Simulation summary

trirutile magnesium ditantalate (+1.5% equibiaxial strain in (001)) was studied in RS-DDH, where its calculated minimum direct band gap equals 4.853 eV. In experiments on unstrained MgTa2O6 (P42/mnm), the band gap is 4.28 eV (absorption edge in optical transmission).
Cd2HgZnS4 in P3m1 was studied in Stillinger-Weber (force field), where its lowest optical phonon frequency at Γ (imaginary shown as negative) equals 51.16 cm⁻¹.
Ba3Sc2O7 in I4/mmm was studied in DFT-r2SCAN, where its DOS within ~0.4 eV of EF equals 0.949 states/eV per atom.
Within rSCAN, Ge3Si in Pmma (-3% biaxial strain in the (010) plane) is found to have an E_strain of 24.08 meV atom⁻¹ and an avg. in-plane stress (+ = tension) of -5.980 GPa.